First-principles data

We ran BLYP on BiCsO₃ (space group Pm-3m) and found that its volume is 19.0 Å³/atom.

We ran GGA-PBEsol on vacancy-ordered double perovskite SnCs₂Cl₆ (space group Fm-3m) ((001)-plane biaxial strain: -1%) and found that its volume is 30.8 Å³/atom. Experiment gives unstrained SnCs2Cl6 (Fm-3m) a volume of 30.77 Å³/atom (diffraction).

We ran GGA-PBEsol on In₃Au (space group I4/mmm) and found that its volume is 22.5 Å³/atom.

We ran LDA on ordered Sn₀.₂₅Si₀.₇₅C (space group P3m1) ((0001)-plane biaxial strain: +0.75%) and found that its volume is 11.6 Å³/atom.

We ran GGA-PBE on Sr₈Cs₂Si₃S₅ (space group Fmm2) and found that its volume is 33.4 Å³/atom.

We ran GGA-PBE on Ru5Ir (space group P-6m2) and found that its volume is 13.9 Å³/atom.

When TlBr (space group F-43m) is calculated with CHGNet 0.3.0 (machine-learned potential), the volume is 53.6 Å³/atom. Experiment gives TlBr (Pm-3m) a volume of 31.52 Å³/atom (diffraction).

We ran GGA-PBE on NbTaLi₂O₆ (space group R3) ((0001)-plane biaxial strain: +1%) and found that its volume is 11.0 Å³/atom.

We ran r²SCAN on TiTaSi2 (space group Pmm2) and found that its volume is 15.3 Å³/atom.

When MgZnO2 (space group R-3m) (-0.75% biaxial strain in the (0001) plane) is calculated with rigid-ion Morse (force field), the volume is 9.2 Å³/atom.

When Ti₂SnPb₃O₉ (space group Cm) ([010] axis strained uniaxially by -1%) is calculated with r2SCAN+SOC, the volume is 13.1 Å³/atom.

We ran GGA-PBE on NbTa₂SbO₁₀ (space group Pm) and found that its volume is 14.2 Å³/atom.

When zinc-blende ZnO is calculated with PET-MAD-S 1.6 (machine-learned potential), the volume is 11.8 Å³/atom. In experiments on ZnO (P63mc), the volume is 11.90 Å³/atom (298 K, diffraction).

We ran vdW-DF-C09 on ScInAsI (space group P-6m2) (under 1 GPa) and found that its volume is 29.5 Å³/atom.

We ran GGA-PBEsol on PdPtFe₂ (space group P4/mmm) ((100)-layered antiferromagnetic order) and found that its volume is 13.3 Å³/atom.

We ran revPBE on cubic ZrBaO₃ ([111] axis strained uniaxially by +1.2%) and found that its volume is 15.5 Å³/atom. In the lab, unstrained ZrBaO3 (Pm-3m) shows a volume of 14.73 Å³/atom (diffraction).

We ran SevenNet-l3i5 (machine-learned potential) on ordered Zr₀.₅Ti₀.₅O₂ (space group P2₁/m) ((100)-plane biaxial strain: -0.75%) and found that its volume is 11.2 Å³/atom.

When ε-TiH₂ is calculated with GGA-PBE, the volume is 7.2 Å³/atom. Measurements on it find a volume of 7.25 Å³/atom (diffraction).

When SnTiSr₂O₆ (space group P4/mmm) (under 5 GPa) is calculated with rigid-ion Morse (force field), the volume is 12.4 Å³/atom.

When LuAlO3 (space group R3m) (-1% biaxial strain in the (0001) plane) is calculated with PET-OMat-S (machine-learned potential), the volume is 11.3 Å³/atom.

When LiPS₃ (space group C2/m) ([010] axis strained uniaxially by -1%) is calculated with GGA-PBE, the volume is 21.9 Å³/atom. As measured, unstrained LiPS3 (C2/m) has a volume of 20.67 Å³/atom (diffraction).

We ran GGA-PBEsol on Al4PAs2Sb (space group P3m1) and found that its volume is 23.7 Å³/atom.

We ran PET-MAD-S 1.6+D3(BJ) (machine-learned potential) on ZrSnO₃ (space group R3m) ((0001)-plane biaxial strain: -0.5%) and found that its volume is 14.5 Å³/atom.

When NbO2Br (space group P4/mmm) is calculated with GGA-PBE, the volume is 20.0 Å³/atom.